DFT results

We ran optPBE-vdW on CaPtZn2 (P4/mmm) and found that its near-Fermi-level density of states (DOS, window half-width ≈ 0.2 eV) is 0.401 states/eV per atom, its polycrystalline shear modulus in the Voigt-Reuss-Hill approximation is 23.70 GPa, its VRH-averaged elastic modulus E is 63.54 GPa, its elastic stiffness constant C11 is 97.34 GPa, its elastic stiffness constant C12 is 65.31 GPa and its elastic stiffness constant C13 is 46.05 GPa. We ran vdW-DF-C09 on RhPd3Zn4 (P4/mmm) and found that its near-Fermi-level density of states (DOS, window half-width ≈ 0.2 eV) is 0.230 states/eV per atom. When AlCo2Ga (No. 225) is calculated with r2SCAN+SOC, the near-Fermi-level density of states (DOS, window half-width ≈ 0.2 eV) is 0.491 states/eV per atom. We ran r2SCAN on NbZr2TiN4 (No. 25) (in the unit cell of HfZr2TiN4) and found that its near-Fermi-level density of states (DOS, window half-width ≈ 0.2 eV) is 0.368 states/eV per atom. When Y2ZnGa3Al4 (P-4m2) is calculated with r2SCAN, the near-Fermi-level density of states (DOS, window half-width ≈ 0.2 eV) is 0.394 states/eV per atom. When Nb6NiGa (No. 200) is calculated with HSE06, the near-Fermi-level density of states (DOS, window half-width ≈ 0.2 eV) is 1.090 states/eV per atom. When CoPd5GeSi2 (No. 38) is calculated with HSE06, the near-Fermi-level density of states (DOS, window half-width ≈ 0.2 eV) is 0.297 states/eV per atom. We ran PBEsol on TaNbMoRh (No. 99) and found that its near-Fermi-level density of states (DOS, window half-width ≈ 0.2 eV) is 0.738 states/eV per atom, its mean Fermi speed is 4.001 10⁵ m/s, its polycrystalline shear modulus in the Voigt-Reuss-Hill approximation is 82.26 GPa, its VRH-averaged elastic modulus E is 221.6 GPa, its elastic stiffness constant C11 is 359.1 GPa and its elastic stiffness constant C12 is 200.0 GPa. We ran HISS on Zr2Tl (No. 139) and found that its near-Fermi-level density of states (DOS, window half-width ≈ 0.2 eV) is 0.440 states/eV per atom, its mean Fermi speed is 5.209 10⁵ m/s, its elastic stiffness constant C11 is 121.3 GPa, its elastic stiffness constant C12 is 134.6 GPa, its elastic stiffness constant C13 is 93.18 GPa and its elastic stiffness constant C33 is 132.2 GPa. When AgAu (No. 129) (in the unit cell of AgIn) is calculated with AM05, the near-Fermi-level density of states (DOS, window half-width ≈ 0.2 eV) is 0.313 states/eV per atom. When ScAu2Sn (No. 123) is calculated with PBEsol, the near-Fermi-level density of states (DOS, window half-width ≈ 0.2 eV) is 0.532 states/eV per atom, the mean Fermi speed is 6.717 10⁵ m/s, the polycrystalline shear modulus in the Voigt-Reuss-Hill approximation is 34.65 GPa, the VRH-averaged elastic modulus E is 94.37 GPa, the elastic stiffness constant C11 is 150.5 GPa and the elastic stiffness constant C12 is 79.34 GPa. When Sr2NiCuSb2 (P-6m2) is calculated with r2SCAN+rVV10, the near-Fermi-level density of states (DOS, window half-width ≈ 0.2 eV) is 0.532 states/eV per atom. We ran r2SCAN on Cu3ZnAl2 (No. 123) and found that its near-Fermi-level density of states (DOS, window half-width ≈ 0.2 eV) is 0.190 states/eV per atom, its isotropically averaged Drude plasma energy is 7.077 eV, its ωp (basal plane) is 7.344 eV, its ωp ∥ c is 6.511 eV, its product of resistivity and electron mean free path, averaged over directions is 11.50 10⁻¹⁶ Ω m² and its (ρλ)_ab is 10.63 10⁻¹⁶ Ω m². Experimentally, Mo (Im-3m) has a plasma energy of 7.2 eV (295 K, Drude fit). Experimentally, Mo (Im-3m) has a product of resistivity and mean free path of 6.2 10⁻¹⁶ Ω m² (film, 295 K, by Fuchs' model, Fuchs-Sondheimer fit of resistivity against thickness). When bcc molybdenum is calculated with r2SCAN, the near-Fermi-level density of states (DOS, window half-width ≈ 0.2 eV) is 0.570 states/eV per atom, the mean Fermi speed is 8.263 10⁵ m/s, the isotropically averaged Drude plasma energy is 8.665 eV and the product of resistivity and electron mean free path, averaged over directions is 6.246 10⁻¹⁶ Ω m². When CaLaIrIn (No. 38) is calculated with r2SCAN+SOC, the near-Fermi-level density of states (DOS, window half-width ≈ 0.2 eV) is 0.583 states/eV per atom and the mean Fermi speed is 3.641 10⁵ m/s. We ran vdW-DF on La2Ir (No. 164) and found that its near-Fermi-level density of states (DOS, window half-width ≈ 0.2 eV) is 0.908 states/eV per atom, its mean Fermi speed is 3.906 10⁵ m/s, its isotropically averaged Drude plasma energy is 3.636 eV, its ωp (basal plane) is 3.729 eV, its ωp ∥ c is 3.442 eV and its product of resistivity and electron mean free path, averaged over directions is 17.63 10⁻¹⁶ Ω m². When NbW4Mo (No. 156) is calculated with r2SCAN (remark: doubtful), the near-Fermi-level density of states (DOS, window half-width ≈ 0.2 eV) is 0.349 states/eV per atom. When Ti2S (P63/mmc) is calculated with rev-vdW-DF2, the near-Fermi-level density of states (DOS, window half-width ≈ 0.2 eV) is 0.731 states/eV per atom. We ran r2SCAN+D3(BJ)+SOC on Zr2Al3 (Fdd2) and found that its near-Fermi-level density of states (DOS, window half-width ≈ 0.2 eV) is 0.518 states/eV per atom. When WNi3Cd2 (No. 123) is calculated with PBEsol, the near-Fermi-level density of states (DOS, window half-width ≈ 0.2 eV) is 0.569 states/eV per atom, the polycrystalline shear modulus in the Voigt-Reuss-Hill approximation is 69.08 GPa, the VRH-averaged elastic modulus E is 182.6 GPa, the elastic stiffness constant C11 is 287.9 GPa, the elastic stiffness constant C12 is 103.9 GPa and the elastic stiffness constant C13 is 136.1 GPa. We ran PBEsol on LaTiAu2Zn (No. 119) and found that its near-Fermi-level density of states (DOS, window half-width ≈ 0.2 eV) is 0.980 states/eV per atom, its polycrystalline shear modulus in the Voigt-Reuss-Hill approximation is 23.06 GPa, its VRH-averaged elastic modulus E is 64.46 GPa, its elastic stiffness constant C11 is 116.1 GPa, its elastic stiffness constant C12 is 100.9 GPa and its elastic stiffness constant C13 is 92.10 GPa. We ran r2SCAN on Nb4Ti2Mo3 (No. 164) and found that its near-Fermi-level density of states (DOS, window half-width ≈ 0.2 eV) is 1.145 states/eV per atom. We ran LDA on GeP (R-3m) (on the lattice of SiP) and found that its near-Fermi-level density of states (DOS, window half-width ≈ 0.2 eV) is 0.084 states/eV per atom. When AuAg2Zn (No. 139) (in the unit cell of AuCu2Zn) is calculated with rev-vdW-DF2, the near-Fermi-level density of states (DOS, window half-width ≈ 0.2 eV) is 0.245 states/eV per atom and the mean Fermi speed is 13.43 10⁵ m/s. We ran HSE06 on Er2Ni2Sn (No. 71) (in the unit cell of Y2Ni2Sn) and found that its near-Fermi-level density of states (DOS, window half-width ≈ 0.2 eV) is 0.410 states/eV per atom, its near-EF spin polarization is 31.97 % and its largest local magnetic moment (spin contribution) is 3.074 μ_B. We ran HSE06 on TaNb2W2Mo (No. 38) and found that its near-Fermi-level density of states (DOS, window half-width ≈ 0.2 eV) is 0.571 states/eV per atom. When Li4ZnCuAl2 (No. 65) is calculated with N12, the near-Fermi-level density of states (DOS, window half-width ≈ 0.2 eV) is 0.291 states/eV per atom. We ran r2SCAN on Ti2NiAl3 (R-3m) and found that its near-Fermi-level density of states (DOS, window half-width ≈ 0.2 eV) is 0.905 states/eV per atom. When D019 lanthanum trialuminide is calculated with mBEEF (remark: doubtful), the near-Fermi-level density of states (DOS, window half-width ≈ 0.2 eV) is 0.292 states/eV per atom. We ran HSE06 on LuCoIrGe2 (No. 119) (+1.5% (001) biaxial strain, out-of-plane dimension fixed) and found that its near-Fermi-level density of states (DOS, window half-width ≈ 0.2 eV) is 0.225 states/eV per atom, its energy difference ΔE with respect to the unstrained lattice is 7.937 meV/atom and its mean in-plane stress σ∥ (positive = tensile) is 5.067 GPa. When VWO5 (No. 38) is calculated with r2SCAN, the near-Fermi-level density of states (DOS, window half-width ≈ 0.2 eV) is 0.203 states/eV per atom, the near-EF spin polarization is 85.92 % and the largest local magnetic moment (spin contribution) is 0.832 μ_B. We ran vdW-DF-cx on rhenium ditelluride (ReTe2) (No. 187) and found that its near-Fermi-level density of states (DOS, window half-width ≈ 0.2 eV) is 0.774 states/eV per atom.